wurtzite BN, +1.2% uniaxial strain parallel to [1-100]
functional: GFN1-xTB (tight binding)
mh* (harmonic average over directions): 0.985 m0
energy difference ΔE with respect to the unstrained lattice: 2.264 meV/atom
σ (uniaxial, tension positive): 10.18 GPa

ZrWMo2N4 [P-3m1], -1.5% biaxial strain parallel to (11-20)
functional: GGA-PBE
remark: doubtful: the k-mesh, or the interpolation on it, may be too coarse
density of states within about 0.2 eV of the Fermi energy: 0.394 states/eV per atom

YLuO3 [P63/mmc], -3.6% uniaxial strain parallel to [0001]
functional: PBE0@PBE
calculated minimum vertical band gap: 5.700 eV

Bi2SeTe2 [R3m]
functional: rev-vdW-DF2
remark: without LO-TO splitting
top zone-centre optical mode: 148 cm-1
experimental value: Bi2SeTe2 (R-3m): highest zone-centre phonon 155 cm⁻¹ (at 10 K, by Raman scattering, on a single crystal)

Cs3PdF5 [P4/mbm]
functional: r²SCAN
volume: 22.9 Å³ per atom

WMoSe4, nanosheet, in-plane εxx = εyy = +1%
functional: GGA-PBEsol
mh* (harmonic average over directions): 0.513 m0
energy difference ΔE with respect to the unstrained lattice: 2.623 meV/atom
mean normal membrane stress (tension positive): 1.417 N/m

AuInF4 [Cmmm]
functional: LDA
calculated bandgap energy: 0.00 eV

defect chalcopyrite CdAl2Te4 [I-4], +1.5% biaxial strain parallel to (001)
functional: PET-OMat-S (machine-learned potential)
volume: 34.3 Å³ per atom

rutile-type NiF2, +1.6% uniaxial strain parallel to [110]
functional: PBEsol+U
calculated minimum vertical band gap: 4.478 eV
experimental value: unstrained NiF2 (P42/mnm): band gap 9.0 eV

TaWMo2P4 [Pmm2], +0.8% biaxial strain parallel to (001)
functional: revPBE
density of states within about 0.2 eV of the Fermi energy: 0.381 states/eV per atom

CrTi2VC4 [C2/m], +1.6% biaxial strain parallel to (100)
functional: r²SCAN
lattice parameter along the a axis: 9.824 angstrom
b-axis length: 3.017 angstrom
unit cell dimension c: 5.231 angstrom
density ρ: 5.366 g/cc
average nearest-neighbor distance: 2.104 angstrom
minimum distance from Ti to its nearest neighbors: 2.149 angstrom

Ga5AlP6 [P3m1], -1% uniaxial strain parallel to [1-100]
functional: GGA-PBE
lattice parameter along the a axis: 3.855 angstrom
unit cell dimension c: 19.20 angstrom
density ρ: 3.748 g/cc
average nearest-neighbor distance: 2.370 angstrom
minimum distance from P to its nearest neighbors: 2.368 angstrom
first-shell P bond distance (max.): 2.392 angstrom

GeBiInS4, nanosheet
functional: LDA
calculated minimum vertical band gap: 0.727 eV

2H-Ge
functional: LDA
elastic stiffness coefficient c44: 37.84 GPa
VRH Poisson's ratio: 0.219
empirically estimated Vickers hardness: 7.155 GPa
polycrystalline P-wave velocity: 4.985 km s⁻¹
transverse wave speed cT in a polycrystalline solid: 2.991 km s⁻¹
Debye temperature derived from elastic moduli: 347.6 K
experimental value: Ge (Fd-3m): Knoop hardness 7.65 GPa, longitudinal speed of sound 5.41 km/s; Ge (cubic, Fd-3m): Poisson's ratio 0.278, transverse speed of sound 3.207 km/s (0 K); Ge (phase not stated): Debye temperature 374 K (low temperature limit)

HfZrN2 [P4/mmm]
functional: SevenNet-l3i5 (machine-learned potential)
modulus of rigidity (Hill average): 120.9 GPa
aggregate Young's modulus Y (VRH): 313.1 GPa
elastic stiffness coefficient c11: 407.5 GPa
elastic stiffness coefficient c12: 219.3 GPa
elastic stiffness coefficient c13: 137.2 GPa
elastic stiffness coefficient c33: 489.1 GPa

GaVC2 [P3m1], +4.5% uniaxial strain parallel to [0001]
functional: GGA-PBEsol
mean transverse normal strain: -0.961 %

ScAgCoF6 [P321]
functional: PBE+U
maximum local spin moment: 2.810 μ_B

CuAu-I ordered InGaAs2
functional: PBE0
calculated minimum vertical band gap: 1.311 eV
experimental value: Ga0.5In0.5As (alloy, F-43m): band gap 0.75 eV

ZrCo6Ge6 [P6/mmm], +1.6% biaxial strain parallel to (11-20)
functional: LDA
lattice parameter along the a axis: 4.995 angstrom
unit cell dimension c: 7.735 angstrom
density ρ: 8.868 g/cc
average nearest-neighbor distance: 2.433 angstrom
minimum distance from Co to its nearest neighbors: 2.399 angstrom
first-shell Co bond distance (max.): 2.591 angstrom
experimental value: unstrained ZrCo6Ge6 (P6/mmm): a = 5.061, c = 7.808 Å (single crystal, X-ray diffraction), density 8.45 g/cm³

ZrPtAs2Cl2 [P2/m], P = 3 GPa
functional: PBE+D3(BJ)
calculated bandgap energy: 0.00 eV

Al2PAs [P3m1], +2.4% biaxial strain parallel to (0001)
functional: PET-MAD-S 1.6 (machine-learned potential)
volume: 22.6 Å³ per atom

In4Ga2P3As3 [Cm]
functional: GGA-PBE
remark: doubtful: the gap is so narrow that the bands may be inverted
CBM effective mass: 0.03 m0

MgAg2 [Immm], -2.25% uniaxial strain parallel to [001]
functional: PET-MAD-S 1.6 (machine-learned potential)
remark: without LO-TO splitting
top zone-centre optical mode: 220 cm-1

MnFePtNi [Pmmm], +1.5% uniaxial strain along [100]
functional: TPSS
density of states within about 0.2 eV of the Fermi energy: 1.040 states/eV per atom
spin polarization around the Fermi energy: -45.93 %
maximum local spin moment: 3.364 μ_B

zinc-blende GaAs [F-43m], +3% uniaxial strain parallel to [110]
functional: LDA
lowest optical phonon frequency at Γ (imaginary shown as negative): 262.2 cm-1

ScAlO3 [R3], ordering with R3 symmetry, 50% of pairs unlike
functional: MACE-MPA-0 (machine-learned potential)
E − E(R32 order, 75% unlike pairs): -7.863 meV/atom

AuGaAl [F-43m]
functional: GGA-PBE
remark: without LO-TO splitting
top zone-centre optical mode: 215 cm-1

W4SSe7 [P3m1], +1% biaxial strain in the (0001) plane
functional: PET-OMAD-S+D3(BJ) (machine-learned potential)
volume: 18.8 Å³ per atom

PbSi2CGe2 [P3m1], -0.8% biaxial strain parallel to (0001)
functional: rVV10
lattice strain Δd/d0 of the (0001) planes: 0.177 %

TaNbO5 [Pm], +2% biaxial strain parallel to (001)
functional: GGA-PBE
remark: doubtful
mh* (harmonic average over directions): 2.165 m0

Fe5B2Si [I4/mcm], +1.5% uniaxial strain along [001], other dimensions held
functional: GGA-PBE
average nearest-neighbor distance: 2.113 angstrom
minimum distance from Fe to its nearest neighbors: 2.156 angstrom
first-shell Fe bond distance (max.): 2.622 angstrom

MnFeB8 [C2/m]
functional: PET-OMat-S (machine-learned potential)
lowest optical phonon frequency at Γ (imaginary shown as negative): 224.0 cm-1